Ni8ScB15O32 [P1] | r2SCAN+U | E_f: -2.26 eV atom⁻¹
tetragonal Fe2B [I4/mcm] | r2SCAN | E_f: -0.25 eV atom⁻¹ [observed: formation enthalpy = -71.2 kJ/mol (tetragonal)]
Mg2Si [Fm-3m] | r2SCAN+rVV10 | E_f: -0.20 eV atom⁻¹ [observed: formation enthalpy = -63.59 kJ/mol (cubic)]
In2 S4 Sc1 [R-3m] | rev-vdW-DF2 | E_f: -0.99 eV atom⁻¹
I5 La4 Sn1 [C2/m] | r2SCAN+rVV10 | E_f: -1.47 eV atom⁻¹
Ba1 Mg7 O64 Zn56 [Cm] | r2SCAN | E_f: -1.78 eV atom⁻¹
La8 N14 O1 Si5 [P-1] | r2SCAN | E_f: -1.71 eV atom⁻¹
Cr2 Se4 Tc1 [C2/m] | r2SCAN+rVV10 | E_f: -0.64 eV atom⁻¹
Al1 Cu1 O1 Te1 [P4/nmm] | r2SCAN | E_f: -1.08 eV atom⁻¹
β-HfNBr [R-3m] | r2SCAN+rVV10 | E_f: -1.95 eV atom⁻¹
Ga1 Zr2 [I4/mcm] | r2SCAN | E_f: -0.53 eV atom⁻¹ [observed: formation enthalpy = -160.2 kJ/mol, or -0.5535 eV/atom (powder, high-temperature direct synthesis calorimetry)]
Ca2 Li1 Sr1 [P4mm] | r2SCAN | E_f: 0.01 eV atom⁻¹
CdI2-type HfTe2 | rev-vdW-DF2 | E_f: -0.81 eV atom⁻¹
In2 Mg1 N4 Si1 [I-42m] | r2SCAN | E_f: -0.68 eV atom⁻¹
Au2 Mg5 [Ibam] | r2SCAN | E_f: -0.45 eV atom⁻¹
CsSrP [P4/nmm] | r2SCAN | E_f: -0.91 eV atom⁻¹
Ga4 Gd1 [Imma] | r2SCAN | E_f: -0.43 eV atom⁻¹
Bi4 O4 Se3 [P4/mmm] | r2SCAN+rVV10 | E_f: -0.98 eV atom⁻¹
Ca7Ti8SnTe8O48 [P312] | r2SCANh | E_f: -2.38 eV atom⁻¹
Bi2 Fe1 [I4/mcm] | r2SCAN | E_f: 0.36 eV atom⁻¹
Ta6 Ti1 W5 [Immm] | r2SCAN+rVV10 | E_f: -0.08 eV atom⁻¹
Ba16 Co15 O48 Sb1 [P-1] | r2SCAN+U | E_f: -1.99 eV atom⁻¹
ordered Mg0.0625Cd0.5Zn0.4375Te0.75Se0.25 [P1] | HSEsol | E_f: -0.64 eV atom⁻¹
Cu1 La1 O1 Te1 [P4/nmm] | HSE06 | E_f: -2.08 eV atom⁻¹